{"compound": "CsCl-type KH", "space_group": "Pm-3m", "method": "AFQMC", "V/N [Å³ per atom]": 18.7, "lab value": "KH (Fm-3m): volume = 23.15 Å³/atom (diffraction)"}
{"compound": "Cu8SeO3", "space_group": "F-43m", "method": "r²SCAN0", "V/N [Å³ per atom]": 15.3}
{"compound": "SnInAu", "space_group": "P4/nmm", "method": "r²SCAN", "V/N [Å³ per atom]": 23.1}
{"compound": "PbInTe", "space_group": "C2/m", "method": "optPBE-vdW", "V/N [Å³ per atom]": 40.2}
{"compound": "K2TeBr4I2", "space_group": "I4/m", "method": "r²SCAN+rVV10", "V/N [Å³ per atom]": 35.5}
{"compound": "Li6S2Se", "space_group": "I4/mmm", "system": "biaxially strained by +1.5% in the (001) plane", "method": "r²SCAN", "V/N [Å³ per atom]": 16.5}
{"compound": "NiCoLaAs2", "space_group": "I-4m2", "system": "ε_[001] = -2%, uniaxial", "method": "PBEsol", "V/N [Å³ per atom]": 16.5}
{"compound": "ordered BaAuAgSn0.5Ge1.5", "space_group": "C2", "method": "r²SCAN", "V/N [Å³ per atom]": 23.8}
{"compound": "InBAl2Sb4", "space_group": "I-4", "method": "r²SCAN", "V/N [Å³ per atom]": 27.5}
{"compound": "PbHgCu2S4", "space_group": "I-42m", "method": "PBEsol", "V/N [Å³ per atom]": 21.6}
{"compound": "LuY3O", "space_group": "Pm-3m", "method": "OFR2", "V/N [Å³ per atom]": 23.2}
{"compound": "ordered W0.5Mo0.5Si2", "space_group": "P4/mmm", "method": "rMS-RPBEl", "V/N [Å³ per atom]": 13.5}
{"compound": "W2IrPt", "space_group": "P4/mmm", "method": "MS-B86bl", "V/N [Å³ per atom]": 14.9}
{"compound": "AlCdCuS3", "space_group": "Cm", "system": "biaxially strained by +1% in the (001) plane", "method": "r²SCAN", "V/N [Å³ per atom]": 20.6}
{"compound": "Zn2Pt3Mo", "space_group": "P4/mmm", "method": "HSEsol", "V/N [Å³ per atom]": 14.1}
{"compound": "ordered WS0.5TeSe0.5", "space_group": "Cm", "method": "optB88-vdW", "V/N [Å³ per atom]": 23.5}